NbHfC$_2$ (P$\bar{3}$m1, no. 164) | DFT (r2SCAN) (remark: without LO-TO splitting) | highest phonon wavenumber at q = 0 (without LO–TO splitting) 647 cm⁻¹
L12 ZrIr3 (Pm-3m) | PET-OMat-S (machine-learned potential) | volume 15.7 A^3/atom; vs measured: volume 15.33 Å³/atom (diffraction)